[PBE] zinc-blende InP (F-43m) (remark: without LO-TO splitting): highest phonon wavenumber at q = 0 (without LO–TO splitting) = 283 cm^-1; vs observed: highest zone-centre phonon 305 cm⁻¹ (zinc blende, single crystal, 300 K, Raman scattering)
[optB86b-vdW] VTaC2 (P4/mmm): E_form = -0.56 eV/atom
[r2SCAN] RhCo₆Ni₅ (P3m1): magnetic moment per atom = 1.29 μB per atom
[HSE06@PBE] ZrSn₂GeO₈ (I4̄): calculated Eg (direct) = 3.543 eV